Crystal & Symmetry & System & expt. & Method & Remark & Result \\
\hline
InB₂N₃ & Cm, No. 8 & - & - & vdW-DF-cx & - & calculated band gap 0.00 eV \\
Li₄Ag₃NaS₄ & P4̄3m, No. 215 & (001) biaxial strain, ε = +1% & - & CHGNet 0.3.0 (machine-learned potential) & - & volume 18.7 Å³/atom \\
AlPb₃ & P6̄m2, No. 187 & - & - & PBE & doubtful & lattice constant c 10.61 Å \\
FeHg2Ga & P42/mnm & - & - & PBE & - & formation energy 0.13 eV/atom \\
GeSiO₄ & Cmmm, No. 65 & (001) biaxial strain, ε = +1.5% & - & PBE0@PBE & - & calculated smallest direct gap 5.096 eV \\
NiW & P4/mmm, No. 123 & (001) biaxial strain, ε = -2.4% & - & PBEsol & - & calculated band gap 0.00 eV \\
CdPbSTe & R3m & - & - & HSE06 & - & calculated smallest direct gap 1.441 eV \\
BiLiO₂ & I4₁/amd, No. 141 & - & BiLiO2 (Ibam): volume = 14.51 Å³/atom (diffraction) & MS2 & - & volume 13.2 Å³/atom \\
Au & Im-3m & - & - & RPBE & - & mean Fermi velocity 13.61 10⁵ m/s; elastic constant C11 111.3 GPa; elastic constant C12 120.3 GPa; elastic constant C44 47.52 GPa \\
PdCo₁₀Fe₃ & P3m1, No. 156 & - & - & LDA & - & net magnetic moment 1.53 μB/atom \\
La2CuTiSe6 & Fm-3m & - & - & MACE-MPA-0 (machine-learned potential) & - & lowest optical phonon at the zone centre (negative if imaginary) -99.66 cm⁻¹ \\
AlIn₄Sb₅ & R3m, No. 160 & - & - & PET-OMAD-S (machine-learned potential) & without LO-TO splitting & highest zone-center phonon frequency 306 cm-1 \\
TiNbSi₂ & Cmmm, No. 65 & - & - & r2SCAN & doubtful & mean Fermi velocity 4.553 10⁵ m/s \\
Pd₆GeBi & R3̄m, No. 166 & (0001) biaxial strain, ε = +3% & - & r2SCAN & - & lattice constant a 4.644 Å; lattice constant c 21.54 Å; density 11.39 g/cm³; mean distance to the nearest neighbour 2.596 Å; shortest distance from Bi to its first shell of neighbours 2.843 Å; longest distance from Bi to its first shell of neighbours 3.157 Å \\
cubic silver oxide & Pn3̄m, No. 224 & - & band gap = 1.2 eV (approximate value) & r2SCAN & - & calculated smallest direct gap 0.240 eV \\
As₂SeTe₂ & R3̄m, No. 166 & - & - & PET-OMat-S+D3(BJ) (machine-learned potential) & - & formation energy -0.07 eV/atom \\
HfZrTi2O8 & P2 & - & - & PBEsol & - & formation energy -3.35 eV/atom \\
Y₂MgGe₂ & P4/mbm, No. 127 & (100) biaxial strain, ε = -3% & - & SevenNet-0 (machine-learned potential) & - & volume 22.2 Å³/atom \\
Si4GeSn3 & P2 & -3% biaxial strain in the (001) plane & - & PBE & - & volume 25.3 Å³/atom \\
hexagonal CoMnGe & P6₃/mmc, No. 194 & under biaxial strain of +2.4% in the (0001) plane, other dimensions fixed & CoMnGe (hexagonal Ni2In-type, P63/mmc): ordered moment = 2.4 μB (for Mn, NMR) & PBE & - & density of states within about 0.2 eV of the Fermi level 0.758 states/eV per atom; spin polarisation near the Fermi level -7.95 %; largest spin moment on one atom 2.862 μB; energy relative to the unstrained cell 17.96 meV/atom; mean in-plane stress, positive in tension 9.293 GPa \\
lithium aluminate & P6₃/mmc, No. 194 & - & - & rigid-ion Morse (force field) & without LO-TO splitting & highest zone-center phonon frequency 1147 cm-1 \\
hafnium nitride & P6₃/mmc, No. 194 & under biaxial strain of +1% in the (0001) plane, other dimensions fixed & - & PW91 & - & density of states at the Fermi level 0.274 states/eV per atom \\
Al₂Ga & C2/c, No. 15 & pressurized to 8 GPa & - & PBE & - & density of states within about 0.2 eV of the Fermi level 0.359 states/eV per atom \\
alpha-tantalum & - & - & volume = 18.01 Å³/atom (diffraction) & r2SCAN & - & volume 18.1 Å³/atom \\